Q: What does PET-OMat-S (machine-learned potential) give for Pd4Co2Si3 (space group Amm2)?
A: The lowest optical phonon at the zone centre (negative if imaginary) is 82.69 cm⁻¹.

Q: What does SevenNet-0 (machine-learned potential) give for InGaAl2O6 (space group Cm)?
A: The lowest optical phonon at the zone centre (negative if imaginary) is 71.01 cm⁻¹.

Q: What does SevenNet-0 (machine-learned potential) give for Cd₃Ga₂O₆ (space group R3m, No. 160)?
A: The lowest optical phonon at the zone centre (negative if imaginary) is 28.39 cm⁻¹.

Task: estimate the PET-MAD-S 1.6 (machine-learned potential) result for MgZnO2 (space group P-3m1).
Answer: lowest optical phonon at the zone centre (negative if imaginary) 84.86 cm⁻¹

Task: estimate the MACE-MPA-0 (machine-learned potential) result for Mn6Cu2CO (space group P4/mmm).
Answer: lowest optical phonon at the zone centre (negative if imaginary) 61.68 cm⁻¹

Q: What does GGA-PBEsol give for AlOs₂Ta (space group Fm3̄m, No. 225) (lattice parameters set to VOs₂Al values)?
A: The lowest optical phonon at the zone centre (negative if imaginary) is 200.8 cm⁻¹.

Task: estimate the GGA-PBEsol result for ordered Sc₀.₅Al₀.₅N (space group P3m1, No. 156) ([112̄0] axis strained uniaxially by -1.2%).
Answer: lowest optical phonon at the zone centre (negative if imaginary) 201.1 cm⁻¹, mean electronic relative permittivity 5.928 and long-wavelength refractive index (mean over directions) 2.435

Q: What does GGA-PBEsol give for beta-N₄Si₃ (space group P6₃/m, No. 176) (initial symmetry P63/m)?
A: The lowest optical phonon at the zone centre (negative if imaginary) is 174.1 cm⁻¹ and the mean electronic relative permittivity is 4.317.
When it is measured, the electronic permittivity is 4.

Task: estimate the PET-OMat-S (machine-learned potential) result for Mg4S2SeTe (space group P3m1).
Answer: lowest optical phonon at the zone centre (negative if imaginary) 36.80 cm⁻¹

Task: estimate the MEAM (force field) result for delta-NTi ([001] axis strained uniaxially by -2%).
Answer: lowest optical phonon at the zone centre (negative if imaginary) 523.7 cm⁻¹

Task: estimate the GGA-PBE result for ReO3-type O₃W.
Answer: lowest optical phonon at the zone centre (negative if imaginary) -305.1 cm⁻¹

Q: What does GGA-PBEsol give for calcite (CCaO₃)?
A: The lowest optical phonon at the zone centre (negative if imaginary) is 98.33 cm⁻¹, the mean electronic relative permittivity is 2.794, the long-wavelength refractive index (mean over directions) is 1.671 and the birefringence (extraordinary less ordinary index) is -0.192.
Experimentally, it has an electronic permittivity of 2.683 (calcite, in the basal plane, extrapolated from visible refractive index, refractive index dispersion), a refractive index of 1.58 (powder, pigment average, visible) and a size of the birefringence of 0.172 (calcite, at 589 nm).

Task: estimate the GGA-PBEsol result for Sc3InAl2N6 (space group P3m1) (at 6 GPa).
Answer: lowest optical phonon at the zone centre (negative if imaginary) 97.55 cm⁻¹

Q: What does GGA-PBEsol give for CN₄Si₂ (space group P2₁/m, No. 11) ([010] axis strained uniaxially by -1%)?
A: The lowest optical phonon at the zone centre (negative if imaginary) is 119.1 cm⁻¹.

Q: What does PBE+D3(BJ) give for SbScSe₂Te (space group R3m, No. 160)?
A: The lowest optical phonon at the zone centre (negative if imaginary) is 51.82 cm⁻¹.

Q: What does GGA-PBEsol give for As₃B₃GaSb (space group Pmm2, No. 25)?
A: The lowest optical phonon at the zone centre (negative if imaginary) is 81.98 cm⁻¹.